First-principles data

compound & symmetry & case & measured & theory & remark & average electron effective mass [m₀] \\
\hline
CaAl$_2$SnO$_6$ & P$\bar{3}$m1 & - & - & rev-vdW-DF2 & - & 0.34 \\
C$_{34}$H$_{20}$F$_4$O$_2$ & P$\bar{1}$ & external pressure of 3 GPa & - & r2SCAN+rVV10 & doubtful & 1.90 \\
MgCl2 & - & sheet, +1% biaxial strain in its plane & - & HSE06 & - & 0.40 \\
Zn$_3$SeTe$_2$ & C222 & -0.75% equibiaxial strain in (001) & - & HLE17 & - & 0.09 \\
Cs2LaYO4 & P2/m & - & - & r2SCAN & - & 0.51 \\
3R-MoS2 & R3m & - & MoS2 (P63/mmc): electron mass 0.85 m_e (approximate, electron-doped surface layer, density of order 1e13 cm-2, ARPES) & TASK & doubtful & 0.63 \\
ScInGaAlS$_6$ & R3 & - & - & r2SCAN & doubtful & 0.27 \\
CuIn$_2$SbSe$_2$ & I$\bar{4}$m2 & - & - & HSE06 & doubtful: the gap is so narrow that the bands may be inverted & 0.04 \\
Sr$_2$TeI$_2$ & P$\bar{3}$m1 & - & - & rev-vdW-DF2 & - & 0.50 \\
Mg$_6$S$_5$Se & R3m & - & - & r2SCAN & - & 0.27 \\
cubic perovskite AgNiF$_3$ & - & - & - & PBEsol+U & - & 0.43 \\
Ga2F3 & C2/m & - & - & r2SCAN-L & - & 0.66 \\
Tl$_2$SnF$_2$Cl$_4$ & C2/m & -1% equibiaxial strain in (001) & - & rev-vdW-DF2 & - & 0.80 \\
Mg3Hg3Se5Te & P3m1 & - & - & HLE16 & - & 0.12 \\
GaSc3N4 & C2/m & - & - & PBEsol & - & 0.31 \\
zinc-blende GaN & F-43m & +1.6% uniaxial strain along [110], other dimensions held & unstrained GaN (zincblende, F-43m): electron mass 0.15 m_e & PBEsol & - & 0.15 \\
C₁₂H₈AuN₅O₃ & C2, #5 & +1.5% equibiaxial strain in (001) & - & rVV10 & doubtful & 3.73 \\
C$_2$H$_6$N$_4$Se$_2$ & P2$_1$/c & external pressure of 4.5 GPa & - & rev-vdW-DF2 & doubtful: it relaxed to a cell whose proportions differ from the given one's by over 8% & 1.33 \\
CO & Pnma & at 1 GPa & - & r2SCAN+D3(BJ) & - & 1.17 \\
MgBi$_2$O$_6$ & P$\bar{3}$1m & - & - & PBEsol & - & 0.16 \\
CH$_3$Cl & P2$_1$/c & external pressure of 4 GPa & - & LDA & - & 1.38 \\
Ba$_2$ScAl$_3$O$_8$ & P3 & - & - & r2SCAN & - & 0.48 \\
In$_2$PbF$_4$ & I4/mmm & - & - & HLE17 & - & 0.40 \\
SnClF3 & Cmcm & at 3 GPa & - & rVV10 & - & 0.41 \\
SrCaTeO5 & P1 & - & - & PBEsol & - & 0.60 \\
Fr2KAlCl6 & Fm-3m & - & - & SCAN & - & 0.41 \\
CdP$_2$ & Pna2$_1$ & - & - & vdW-DF-cx & - & 0.50 \\
Cs2HgS2 & C2/m & - & - & PBEsol & - & 0.44 \\
B-Ta2O5 & C2/c & - & - & LDA & doubtful & 1.81 \\
HgMoO4 & I41/a & - & - & HSE06 & - & 0.57 \\
cubic SrTiO3 & Pm-3m & +1.5% shear strain between [001] and [110] & SrTiO3 (Pm-3m): electron mass 1.5 mₑ (a cyclotron mass, at a low temperature, by quantum oscillations, on electron-doped single crystals) & vdW-DF-C09 & - & 0.55 \\
Sn4H8N2S2 & C2/c & - & - & r2SCAN+rVV10 & - & 0.67 \\